compound, symmetry, case, functional, remark, result, measured
Na2InGaTe4, I-4, under an applied pressure of 8 GPa, DFT (r2SCAN), -, "calculated density 5.653 g cm⁻³; ⟨d_NN⟩ 2.660 Å; ⟨d_NN⟩ (Na site, 4-fold coordination) 2.927 Å", -
InCdF3, Pm-3m, -, DFT (r2SCAN), -, hole effective mass (harmonic mean over directions) 1.944 m_e, -
SrNiZnGa, R3m, -, revTPSS, doubtful: it includes the strain energy of another functional's geometry, formation energy -0.3 eV/atom, -
Ca3SeC3, P-6m2, -, DFT (r2SCAN), -, m_e* 1.20 m_e, -
ScGaAl2N4, Cmmm, under biaxial strain of +1% in the (100) plane, DFT (r2SCAN), -, total energy per atom referenced to zero strain 3.193 meV per atom; mean in-plane stress σ_∥ (positive = tensile) 5.649 GPa, -
KIF, I4/mmm, -, hybrid DFT (HSE06), -, "calculated density 3.585 g cm⁻³; ⟨d_NN⟩ 2.596 Å; a-axis length 4.069 Å; unit-cell parameter c 20.70 Å; ⟨d_NN⟩ (K site, 5-fold coordination) 2.823 Å", -
NaScPb2O6, R3, under biaxial strain of +1% in the (10-10) plane, hybrid DFT (HSE06), -, calculated bandgap energy 1.9 eV, -
chalcopyrite MgSiAs2, I-42d, -0.8% biaxial strain in the (100) plane, DD-r2SCANH, -, calculated bandgap energy 1.9 eV, unstrained MgSiAs2 (I-42d): band gap = 1.83 eV
Nb6MoZn, I4/mmm, -, DFT-LDA, -, calculated bandgap energy 0.0 eV, -
Ba2SeF2, I4/mmm, -, DFT-LDA, -, cell volume per atom 23 Å³/atom, -
Cd2GeSe4, I-4, -, DFT (r2SCAN), without LO-TO splitting, top zone-centre optical mode 280 1/cm, -
ZnRhF6, R-3, "+2.4% biaxial strain in (0001), no Poisson relaxation", DFT (r2SCAN), -, maximum spin magnetic moment on a single atom 0.644 Bohr magnetons; total energy per atom referenced to zero strain 2.710 meV per atom; mean in-plane stress σ_∥ (positive = tensile) 1.372 GPa, -